Simulation summary

1. Sn2GeSiO8 (C2), neutral Ge antisite on the Sn site, 24-atom cell: GLLB-SC calculated largest eigenvalue gap in the neighborhood of the Fermi level 5.715 eV, calculated energy of the lowest unoccupied state relative to the highest occupied state 5.715 eV
2. Zn3AlGaO6 (R3m), neutral Zn interstitial, 33-atom cell: PBE calculated largest eigenvalue gap in the neighborhood of the Fermi level 1.178 eV, calculated energy of the lowest unoccupied state relative to the highest occupied state 1.178 eV
3. ZnTe (I-4m2), under +1.6% of biaxial strain in the (001) plane: PBEsol calculated largest eigenvalue gap in the neighborhood of the Fermi level 1.106 eV, calculated energy of the lowest unoccupied state relative to the highest occupied state 1.106 eV [experiment: unstrained ZnTe (F-43m): band gap = 2.2 eV (approximate)]
4. Y2ScAlN4 (R3m), neutral Sc vacancy, 32-atom cell: r2SCAN calculated largest eigenvalue gap in the neighborhood of the Fermi level 0.491 eV, calculated energy of the lowest unoccupied state relative to the highest occupied state 0.000 eV
5. Cu2BiSbS4 (Pmn21), Pb substituting for Sb, 1 in 4: PBE calculated largest eigenvalue gap in the neighborhood of the Fermi level 0.468 eV, calculated energy of the lowest unoccupied state relative to the highest occupied state 0.000 eV
6. Li2FeCoO4 (R-3m), Cd substitutional on Li, 1 in 8: PBEsol0 calculated largest eigenvalue gap in the neighborhood of the Fermi level 1.449 eV, calculated energy of the lowest unoccupied state relative to the highest occupied state 0.999 eV, total magnetic moment per cell 3 μ_B, largest on-site spin moment 0.847 μ_B
7. vacancy-ordered double perovskite Cs2SnCl6: HSE06@PBE calculated largest eigenvalue gap in the neighborhood of the Fermi level 4.008 eV, calculated energy of the lowest unoccupied state relative to the highest occupied state 4.008 eV [experiment: band gap = 3.9 eV (vacancy-ordered double perovskite)]
8. rutile GeO2 (P42/mnm): HSE06 calculated largest eigenvalue gap in the neighborhood of the Fermi level 3.538 eV, calculated energy of the lowest unoccupied state relative to the highest occupied state 3.538 eV [experiment: band gap = 4.68 eV (rutile)]
9. Al2GaP2As (P3m1), neutral Ga vacancy, 24-atom cell: LDA calculated largest eigenvalue gap in the neighborhood of the Fermi level 0.856 eV, calculated energy of the lowest unoccupied state relative to the highest occupied state 0.000 eV
10. 4H-SnS2 (P63mc), P substitutional on S (site 2 of 2), 1 in 16: HSEsol (remark: doubtful) calculated largest eigenvalue gap in the neighborhood of the Fermi level 0.422 eV, total magnetic moment per cell 1 μ_B [experiment: undoped SnS2 (4-layer polytype, P63mc): band gap = 2.22 eV (optical absorption)]
11. Mg3In2SiO8 (P1): AM05 calculated largest eigenvalue gap in the neighborhood of the Fermi level 2.361 eV, calculated energy of the lowest unoccupied state relative to the highest occupied state 2.361 eV
12. Rb2Mg2SbBi (P4mm): PBE calculated largest eigenvalue gap in the neighborhood of the Fermi level 0.660 eV, calculated energy of the lowest unoccupied state relative to the highest occupied state 0.660 eV